Simulation summary

1. greenockite (CdS): hybrid DFT (HSE06) computed smallest direct gap 2.19 eV, computed electronic band gap Eg with SOC included 2.17 eV; vs measured: band gap 2.42 eV (wurtzite, at Γ), band gap 2.5 eV (wurtzite, bulk)
2. CaTiMo(AsO4)3 in R3c: r2SCAN+U computed smallest direct gap 1.39 eV
3. YWB4 in Pbam: hybrid DFT (HSE06) computed smallest direct gap 0.55 eV
4. monoclinic Cu₂HfTe₃ in C2/m: r2SCAN+rVV10 computed smallest direct gap 0.35 eV, computed electronic band gap Eg with SOC included 0.00 eV
5. β-Ga₂Se₃: hybrid DFT (HSE06) computed smallest direct gap 2.11 eV, computed electronic band gap Eg with SOC included 2.05 eV; vs measured: band gap 1.98 eV (β, 300 K, electrical), band gap 2.04 eV (β, 77 K, indirect, electroabsorption)
6. tetragonal Ag₂GaBSe₄ in I4̄: hybrid DFT (HSE06) computed smallest direct gap 1.99 eV, computed electronic band gap Eg with SOC included 1.94 eV
7. monoclinic Cu₂ZnGeTe₃Se in Cm: HSE06+D3 computed smallest direct gap 0.71 eV, computed electronic band gap Eg with SOC included 0.37 eV, mass per unit volume 6.10 g/cm^3, decomposition energy (negative if stable) 26 meV per atom
8. tetragonal Na₂BaHg₂O₄ in P4/nbm: hybrid DFT (HSE06) computed smallest direct gap 3.25 eV, computed electronic band gap Eg with SOC included 3.18 eV
9. InAsS4 in I-4: HSE06+D3 computed smallest direct gap 3.38 eV, computed electronic band gap Eg with SOC included 2.96 eV, mass per unit volume 3.63 g/cm^3, decomposition energy (negative if stable) 83 meV per atom
10. stannite Cu₂ZnGeS₄ in I4̄2m: hybrid DFT (HSE06) computed smallest direct gap 1.63 eV; vs measured: band gap 2.25 eV (stannite, 300 K, direct)
11. tetragonal MgIn₂GeN₄ in I4̄2m: HSE06+D3 computed smallest direct gap 2.12 eV, computed electronic band gap Eg with SOC included 2.11 eV, mass per unit volume 6.03 g/cm^3, decomposition energy (negative if stable) 45 meV per atom
12. rock-salt BaTe in Fm-3m: hybrid DFT (HSE06) computed smallest direct gap 2.71 eV, computed electronic band gap Eg with SOC included 2.01 eV
13. tetragonal CuZn₂GaSe₄ in I4̄: hybrid DFT (HSE06) computed smallest direct gap 1.64 eV, mass per unit volume 5.31 g/cm^3, decomposition energy (negative if stable) 6 meV per atom
14. double perovskite La₂MgTiO₆: hybrid DFT (HSE06) computed smallest direct gap 4.95 eV
15. monoclinic ZrV₃O₉ in Cc: hybrid DFT (HSE06) computed smallest direct gap 2.15 eV, mass per unit volume 2.89 g/cm^3, decomposition energy (negative if stable) 40 meV per atom
16. triclinic Sc₅C₂Cl₉ in P1̄: hybrid DFT (HSE06) computed smallest direct gap 2.32 eV
17. CsCdBr3 in P63/mmc: hybrid DFT (HSE06) computed smallest direct gap 4.12 eV, computed electronic band gap Eg with SOC included 3.98 eV; vs measured: optical gap 4.1 eV (experimental value quoted from earlier work)
18. monoclinic InGa₃O₆ in Cm: hybrid DFT (HSE06) computed smallest direct gap 3.61 eV, computed electronic band gap Eg with SOC included 3.35 eV; vs measured: (In0.25Ga0.75)2O3 (alloy): band gap 4.55 eV (film); In0.5Ga1.5O3 (alloy, monoclinic beta-Ga2O3 type (dominant), C2/m): band gap 4.55 eV (film)
19. orthorhombic RaSiO₃ in P2₁2₁2₁: hybrid DFT (HSE06) computed smallest direct gap 5.88 eV
20. orthorhombic Rb₂CuTaS₄ in Fddd: hybrid DFT (HSE06) computed smallest direct gap 3.60 eV, computed electronic band gap Eg with SOC included 3.40 eV
21. rhombohedral SrPb₃S₄ in R3̄m: r2SCAN+rVV10 computed smallest direct gap 1.17 eV
22. monoclinic CdSiAsP in Cc: hybrid DFT (HSE06) computed smallest direct gap 1.83 eV, computed electronic band gap Eg with SOC included 1.81 eV, mass per unit volume 4.54 g/cm^3, decomposition energy (negative if stable) 3 meV per atom
23. X2-Sc2SiO5 in C2/c: hybrid DFT (HSE06) computed smallest direct gap 6.43 eV
24. monoclinic BaP₃ in C2/m: hybrid DFT (HSE06) computed smallest direct gap 1.33 eV